Simulation summary

At the G0W0+BSE level, tetragonal AlB4N5 in I-4m2, No. 119 (+2% uniaxial strain along [110]) shows a binding energy of the lowest direct exciton of 0.373 eV and a refractive index at 589 nm with excitons of 2.143. At the HSE06 level, monoclinic CaNb2O6 in C2/m, No. 12 shows a volume of 13.8 Å³/atom. In experiments on CaNb2O6 (Pbcn), the volume is 12.41 Å³/atom (diffraction). At the LDA level, HfZrTiO6 in P3m1 (remark: doubtful: it includes the strain energy of another functional's geometry) shows a formation energy of -3.40 eV/atom. At the SevenNet-0+D3(BJ) (machine-learned potential) level, Zn5S4Te in R3m (at 3 GPa) (remark: without LO-TO splitting) shows a highest zone-center phonon of 315 cm-1. At the r2SCAN level, tetragonal MgB2GeN4 in I-42m, No. 121 (-2.4% uniaxial strain along [100]) shows a lattice constant c of 8.453 Å, a density of 4.320 g/cm³, a mean distance to the nearest neighbour of 1.701 Å, a shortest distance from Ge to its first shell of neighbours of 1.853 Å, a longest distance from Ge to its first shell of neighbours of 1.853 Å and a mean transverse strain of 0.764 %. At the r2SCAN level, triclinic V2AlZn2 in P1, No. 1 shows a volume of 13.9 Å³/atom. At the HSEsol+SOC level, tetragonal YCu3P in I4mm, No. 107 shows a density of states within about 0.2 eV of the Fermi level of 0.288 states/eV per atom. According to SCAN, cubic Nb2TiMo in F-43m, No. 216 has a volume of 16.9 Å³/atom. According to r2SCAN, Pb5Si3 in Pm has a volume of 32.6 Å³/atom. According to PBEsol, monoclinic YSc2AlN4 in Pm, No. 6 (remark: without LO-TO splitting) has a highest zone-center phonon of 684 cm-1. According to PET-OMAD-S (machine-learned potential), tetragonal BaSb2O6 in P4/mmm, No. 123 (+1% biaxial strain in the (001) plane) (remark: without LO-TO splitting) has a highest zone-center phonon of 854 cm-1. According to LDA, Hg3CdSe2Te2 in Pmm2 (remark: doubtful: it includes the strain energy of another functional's geometry) has a formation energy of -0.22 eV/atom. At the r2SCAN level, CsCu2BiCl6 in R-3 shows an electron effective mass of 0.76 m_e. According to HSE06, cubic PdCu4Sb in F-43m, No. 216 (+2.25% shear strain between [001] and [110]) has a lowest optical phonon at the zone centre (negative if imaginary) of 25.13 cm⁻¹. At the SevenNet-l3i5 (machine-learned potential) level, rhombohedral K2RbLaI6 in R3, No. 146 shows a shear modulus (Hill average) of 1.77 GPa, a Young's modulus (Hill average) of 4.90 GPa, an elastic constant C11 of 9.85 GPa, an elastic constant C12 of 6.64 GPa, an elastic constant C13 of 6.00 GPa and an elastic constant C33 of 7.25 GPa. According to r2SCAN-L, tetragonal ScSnTe in P4/nmm, No. 129 (at 4 GPa) has a density of states within about 0.2 eV of the Fermi level of 0.481 states/eV per atom. According to PBEsol, orthorhombic ordered Ba0.5Sr0.5Al2S2Se2 in C222, No. 21 (at 4 GPa) has a volume of 23.2 Å³/atom. According to r2SCAN, SrGe3Si in I4mm has a resistivity from phonons at 300 K (in the basal plane) of 13.97 μΩ cm, a resistivity from phonons at 300 K (along c) of 175.7 μΩ cm, an electron-phonon coupling constant λ of 0.884 and an electrons' mean free path at 300 K of 5.873 nm. According to BEEF-vdW, tetragonal Fe2CoGe in P4/mmm, No. 123 has a formation energy of -0.08 eV/atom. According to PBEsol, tetragonal ordered K0.5Na0.5TlSi in P4mm, No. 99 has a volume of 27.5 Å³/atom. At the r2SCAN+D3(BJ) level, trigonal ordered Sn0.5Ge0.5S0.5Se1.5 in P3m1, No. 156 shows an electron effective mass of 0.38 m_e. According to MACE-MPA-0 (machine-learned potential), hexagonal diamond Sn in P63/mmc, No. 194 (-1% biaxial strain in the (0001) plane) has an energy relative to the unstrained cell of 1.615 meV/atom and a mean in-plane stress, positive in tension of -0.738 GPa. At the r2SCAN level, L12 Pd3Sn in Pm-3m, No. 221 (+1.2% biaxial strain in the (001) plane) shows a theoretical band gap of 0.00 eV. According to r2SCAN, rhombohedral Sb2ScAlO6 in R3m, No. 160 has a mean electronic relative permittivity of 4.525, a long-wavelength refractive index (mean over directions) of 2.127 and a birefringence (extraordinary less ordinary index) of -0.097.